First-principles data

formula & symmetry & case & theory & remark & band gap calculated with the PBEsol functional [eV] & experimental value \\
\hline
triclinic In$_{2}$Ni$_{7}$O$_{26}$Si$_{8}$ & P1, no. 1 & compare: mixture & PBEsol & - & 0.80 & - \\
NiMnAl2O6 & R3 & compare: mixture & PBEsol & - & 1.10 & - \\
Cr5As3 & Pnma & compare: mixture & PBEsol & - & 0.00 & - \\
TbRhBi & P63mc & compare: structure & PBEsol & 4f levels left out & 0.00 & - \\
γ-MnO$_{2}$ & C2/m, no. 12 & compare: elements & PBEsol & - & 0.00 & MnO2 (pyrolusite, P42/mnm): band gap 0.25 eV \\
triclinic CuGdK$_{2}$Mo$_{2}$O$_{10}$ & P$\bar{1}$, no. 2 & compare: mixture & PBEsol & - & 0.97 & - \\
cubic HNZr & F$\bar{4}$3m, no. 216 & compare: mixture & PBEsol & - & 1.64 & - \\
UOI & P4/nmm & compare: mixture & PBEsol & - & 0.00 & - \\
rhombohedral palladium zirconium fluoride PdZrF$_{6}$ & R$\bar{3}$, no. 148 & compare: mixture & PBEsol & - & 1.35 & - \\
Ba2La3As4 & R-3m & compare: mixture & PBEsol & - & 0.00 & - \\
tetragonal HLiO & P4/nmm, no. 129 & compare: structure & PBEsol & - & 4.06 & - \\
orthorhombic aluminum fluoride AlF$_{3}$ & Cmmm, no. 65 & compare: structure & PBEsol & - & 7.57 & AlF3 (R-3c): band gap 11.0 eV (approximate value) \\
trigonal AlKO$_{8}$Si$_{3}$ & P3, no. 143 & compare: structure & PBEsol & - & 4.90 & - \\
Li2MnO2 & P-3m1 & compare: mixture & PBEsol & - & 1.82 & - \\
rhombohedral AsAu$_{3}$Se$_{3}$ & R3c, no. 161 & compare: mixture & PBEsol & - & 0.47 & - \\
chalcopyrite AgInTe$_{2}$ & - & compare: elements & PBEsol & - & 0.08 & band gap 1.04 eV \\